First-principles data

According to SevenNet-0 (machine-learned potential), the (11-20) surface of NaNCO in R3m (6.9 Å film) has a surface energy of 0.2 J/m2.
According to MACE-MPA-0 (machine-learned potential), neutral Hg_Se in Cd2HgS2Se in P3m1, #156 (24-atom supercell, +1.6% in-plane biaxial strain, (0001)-oriented in the ordered crystal's frame, pure-element reservoirs) has a formation energy of 1.8 eV.
At the DFT (PBE) level, BaMg2Sb2 in P-3m1 shows a volume of 33 Å³/atom. In the lab, BaMg2Sb2 (P-3m1) shows a volume of 31.92 Å³/atom (diffraction).
According to DFT (PBE), Mo3SiC4 in P-43m, #215 has a density of states within about 0.4 eV of the Fermi level of 0.670 states/eV per atom and an energy of mixing from SiC and MoC in the F-43m structure of 190.3 meV/atom.